First-principles data

At the DFT-PBEsol level, Br2ClCs3I3K3 (Cm) (remark: doubtful) shows a harmonic mean of the directional hole effective masses of 1.458 m_e. At the DFT-PBEsol level, Al2P2Sr (P63/mmc) shows an isotropic shear modulus μ (Hill approximation) of 44.28 GPa, an aggregate Young's modulus Y (VRH) of 109.1 GPa, a second-order elastic constant C11 of 130.7 GPa, a second-order elastic constant C12 of 38.72 GPa, a second-order elastic constant C13 of 35.64 GPa and a second-order elastic constant C33 of 128.7 GPa. According to r2SCAN+rVV10, C2Ca (P42/mnm) has a volume per atom of 17 Å^3/atom. When C2Ca (P-1) is measured, the volume is 16.32 Å³/atom (diffraction). At the DFT-PBEsol level, HfO2Sc2 (Immm) (remark: without LO-TO splitting) shows a highest optical phonon frequency at Γ of 501 cm^-1. According to Hartree-Fock, ordered CuBS0.5Te1.5 (C2) has a calculated electronic band gap of 7.2 eV. At the DFT-r2SCAN level, PdPt3Sn4 (Pm) shows an average DOS within approximately ±0.4 eV of the Fermi level of 0.260 states/eV per atom, a highest phonon frequency at q = 0 for the cell used in the calculation of 192.4 cm^-1 and a mixing enthalpy with respect to Pnma PdSn and Pnma PtSn of -9.485 meV per atom. At the r2SCAN+D3(BJ)-ATM level, BeS3Zn2 (Imm2) shows a volume per atom of 18 Å^3/atom. At the PET-MAD-S 1.6 (machine-learned potential) level, NTiW (Imma) shows a lowest zone-center optical phonon frequency (negative if imaginary) of 129.4 cm^-1. At the DFT-r2SCAN level, CO3Sr (R3m) (+2% uniaxial strain along [1-100]) shows a calculated min. direct gap of 5.382 eV. At the GFN1-xTB (tight binding) level, As2B4NP (Pm) shows a volume per atom of 11 Å^3/atom. At the DFT-HSE06 level, AsBi3Mg2 (C2) shows a mean separation ⟨d⟩ between bismuth and its 2 closest neighbors of 2.886 Å. According to DFT-PBEsol, ordered AlAs0.25P0.75 (Amm2) has a bulk modulus K of 83 GPa. At the DFT-PBEsol level, AlRu2Si (Fm-3m) shows a volume per atom of 13 Å^3/atom. At the PET-OMat-S (machine-learned potential) level, AgInMg2Se4 (I-42m) shows a lowest zone-center optical phonon frequency (negative if imaginary) of 43.76 cm^-1. At the DFT-PBEsol level, AsPdSb (Pmn21) (+1.6% biaxial strain in the (001) plane, other dimensions held) shows an average DOS within approximately ±0.2 eV of the Fermi level of 0.417 states/eV per atom, an energy difference ΔE with respect to the unstrained lattice of 7.802 meV per atom and an average in-plane stress (tensile positive) of 3.615 GPa. According to DFT-PBEsol, AcAg2BS4 (I222) (-2.4% uniaxial strain along [100]) (remark: without LO-TO splitting) has a highest optical phonon frequency at Γ of 645 cm^-1. At the DFT-r2SCAN level, Bi2HfMgO6 (R3) (+3% shear strain between [11-20] and [0001]) shows a lowest zone-center optical phonon frequency (negative if imaginary) of 61.55 cm^-1. According to DFT-r2SCAN, AgLu2Pt (P4/mmm) has an electrical resistivity at 300 K of 17 μΩ-cm. According to DFT-PBEsol, Sr2F2ClBr (P4mm) has a lowest zone-center optical phonon frequency (negative if imaginary) of 92.19 cm^-1, a Tr(κL)/3 at room temperature of 1.974 W/(m K), a lattice thermal conductivity perpendicular to the c axis at room temperature of 2.366 W/(m K), a κL along the c axis at room temperature of 1.191 W/(m K), a lattice thermal conductivity (κxx + κyy + κzz)/3 at room temperature with one isotope per element of 1.982 W/(m K) and a mean electronic dielectric constant ε∞ of 3.152. At the DFT-HSE06 level, Ge2InO7Sc (C2) (on the lattice of YScGe2O7) shows a calculated min. direct gap of 4.500 eV. At the DFT-r2SCAN level, Ge9Pb (R3m) shows an average DOS within approximately ±0.2 eV of the Fermi level of 0.067 states/eV per atom. At the HSE06+D3(BJ) level, 4Hb-S2Ta (+1% biaxial strain in the (0001) plane) shows a calculated electronic band gap of 0.0 eV. At the DFT-r2SCAN level, AlCuNbNi (P63mc) (on the lattice of ZrNiCuAl) shows an average DOS within approximately ±0.2 eV of the Fermi level of 0.571 states/eV per atom. At the DFT (LDA) level, AsIn4NP2 (Pm) shows a volume per atom of 23 Å^3/atom.